First-principles data

Co₂Fe (P6̄m2, no. 187), at p = 8 GPa
functional: LDA
magnetic moment per atom: 0.49 Bohr magnetons per atom

CoZr₂Sc₃ (P6₃/mmc, no. 194)
functional: PBE
magnetic moment per atom: 0.00 Bohr magnetons per atom

FeInPBr (P4mm, no. 99), lattice parameters set to InScPBr values
functional: LDA
magnetic moment per atom: 0.85 Bohr magnetons per atom

MnS (R3̄m, no. 166), uniaxially strained by -0.8% along [0001]
functional: revPBE+U
magnetic moment per atom: 0.00 Bohr magnetons per atom

TaVO₄ (Cmc2₁, no. 36)
functional: HSE03
magnetic moment per atom: 0.00 Bohr magnetons per atom

MnSbO₃ (R3m, no. 160), -1% (0001) biaxial strain
functional: PBEsol
magnetic moment per atom: 0.80 Bohr magnetons per atom

Ni₂Pt₂Co₂FeMn (P4/mmm, no. 123)
functional: r²SCAN
magnetic moment per atom: 1.54 Bohr magnetons per atom

wolframite-type WNiO₄, AFM, alternating (100) planes
functional: SCAN
magnetic moment per atom: 0.00 Bohr magnetons per atom

MnVSi2 (P21), -1.2% uniaxial strain along [010]
functional: PBEsol
magnetic moment per atom: 0.19 Bohr magnetons per atom

NiMn₂O₃ (P3̄m1, no. 164), uniaxially strained by -1.6% along [0001]
functional: PBEsol
remark: doubtful: the cells may differ in a second way, such as a distortion that only some of them made, so their differences needn't come from the stated change
magnetic moment per atom: 1.58 Bohr magnetons per atom

Pd₆FeMn (P4/mmm, no. 123)
functional: PBEsol
magnetic moment per atom: 1.09 Bohr magnetons per atom

CdI2-type MnI₂, at p = 8 GPa
functional: HSE06
remark: not the ground state
magnetic moment per atom: 1.67 Bohr magnetons per atom

V₅Sb₃P (P6₃/mcm, no. 193)
functional: PBE
magnetic moment per atom: 0.33 Bohr magnetons per atom

VSr₃BaO₆ (R3̄c, no. 167)
functional: r²SCAN
magnetic moment per atom: 0.09 Bohr magnetons per atom

ZnCoTe₂ (P3m1, no. 156)
functional: PBEsol
magnetic moment per atom: 0.50 Bohr magnetons per atom

Heusler MnCo₂Ti
functional: optB88-vdW
magnetic moment per atom: 1.24 Bohr magnetons per atom

Ru₂Mn₂O₇ (Fd3̄m, no. 227)
functional: PBE+U
magnetic moment per atom: 0.67 Bohr magnetons per atom

NiCrSe₂ (P3̄m1, no. 164), uniaxially strained by +0.8% along [11̄00]
functional: HSEsol
magnetic moment per atom: 0.50 Bohr magnetons per atom

Bi2RuAlO6 (R-3)
functional: LDA+U
magnetic moment per atom: 0.10 Bohr magnetons per atom

VZr₂N (P6₃/mmc, no. 194), lattice parameters set to Zr₂AlN values
functional: PBEsol
magnetic moment per atom: 0.37 Bohr magnetons per atom

cubic perovskite RuSrO₃, at p = 7.5 GPa
functional: PBEsol
magnetic moment per atom: 0.26 Bohr magnetons per atom
measured: RuSrO3 (orthorhombic perovskite, Pnma) at ambient pressure: saturation moment per atom 0.28 μB

Co₉CrNb₂ (P6₃mc, no. 186)
functional: PBE
magnetic moment per atom: 1.10 Bohr magnetons per atom

C14 Fe₂Sc, +2% (0001) biaxial strain
functional: PBEsol
magnetic moment per atom: 0.86 Bohr magnetons per atom
measured: unstrained Fe2Sc (P63/mmc): net moment 0.967 μB/atom (at 4.2 K, by magnetometry)

TaFeO₂Se₂ (P2/m, no. 10), uniaxially strained by +1.5% along [001]
functional: AM05
magnetic moment per atom: 0.00 Bohr magnetons per atom

ordered W₀.₇₅Mo₀.₂₅Fe₂ (P3m1, no. 156), -2% (101̄0) biaxial strain
functional: PBE
remark: doubtful
magnetic moment per atom: 0.41 Bohr magnetons per atom

NiNaRbF₄ (I4mm, no. 107), lattice parameters set to KNaNiF₄ values
functional: vdW-DF-cx
magnetic moment per atom: 0.29 Bohr magnetons per atom

Ba2BiVO6 (P4/mmm)
functional: r²SCAN
magnetic moment per atom: 0.09 Bohr magnetons per atom

NiPdPtFe₃ (Amm2, no. 38), uniaxially strained by +0.8% along [100]
functional: PBE
magnetic moment per atom: 1.67 Bohr magnetons per atom

CdCl2-type NiCl2 (R-3m), at 3 GPa
functional: rev-vdW-DF2
magnetic moment per atom: 0.67 Bohr magnetons per atom

CrBa₃O₄F (I4/mcm, no. 140)
functional: PBE+U
magnetic moment per atom: 0.00 Bohr magnetons per atom

Co₃Mg₂O₅ (Imm2, no. 44)
functional: r²SCAN
magnetic moment per atom: 0.90 Bohr magnetons per atom

GdKAsP (P2₁2₁2₁, no. 19)
functional: PBE+U
magnetic moment per atom: 0.00 Bohr magnetons per atom